AlB2N2P (space group I-4m2), -1.5% uniaxial strain along [110] by sX-LDA => calculated band-gap energy 1.6 eV
SrMg3SnN4 (space group Cm), +1.5% biaxial strain in the (001) plane by DD-r2SCANH => calculated band-gap energy 2.6 eV
Sr2AgO4 (space group I4/mmm, no. 139) by HISS => calculated band-gap energy 0.0 eV
Mg2Y2Ag3Au (space group I4mm) by DFT (PBEsol) => calculated band-gap energy 0.0 eV
Cs4Au4Se2TeS (space group Imm2, no. 44), constrained to the Rb4Au4Se2TeS lattice by DFT (PBEsol) => calculated band-gap energy 1.6 eV
HfAuAl (space group F-43m, no. 216) by WC => calculated band-gap energy 0.7 eV
1T-titanium(IV) sulfide, +1% strain applied along the [11-20] axis by HSE06+D3(BJ) => calculated band-gap energy 0.4 eV; vs expt.: TiS2 (P-3m1): band gap 0.3 eV (give or take 0.1, an indirect gap, at an unstated temperature, by angle-resolved photoemission, on a nearly stoichiometric sample)
monoclinic gallia, -1.6% strain applied along the [100] axis by HSE06 hybrid DFT => calculated band-gap energy 4.2 eV; vs expt.: unstrained Ga2O3 (β, C2/m): band gap 4.8 eV (298 K)
Si7C (space group P-4m2, no. 115), (001) in-plane biaxial strain of +1% by M06-SX (remark: doubtful) => calculated band-gap energy 0.3 eV
Zr3Cu2 (space group I4/mmm, no. 139), under 4 GPa pressure by HSE06 hybrid DFT => calculated band-gap energy 0.0 eV
GaAl2N3 (space group I4/mmm, no. 139), (001) in-plane biaxial strain of -1.6% by HSE06 hybrid DFT => calculated band-gap energy 4.0 eV; vs expt.: GaAl2N3 (alloy, P63mc): band gap 4.87 eV (film, optical transmittance and reflectance)
Cu2P (space group Fm-3m, no. 225) by HISS => calculated band-gap energy 0.0 eV
Zn4SSe2Te (space group R3m, no. 160) by HSE06 hybrid DFT => calculated band-gap energy 0.0 eV
Co2NbSi2 (space group I4/mmm, no. 139), (100) in-plane biaxial strain of +0.8% by BLYP => calculated band-gap energy 0.0 eV
ZrPb2 (space group P21/m) by HSE06 hybrid DFT => calculated band-gap energy 0.0 eV
TaSiTe (space group P4/nmm, no. 129) by HSEsol => calculated band-gap energy 0.0 eV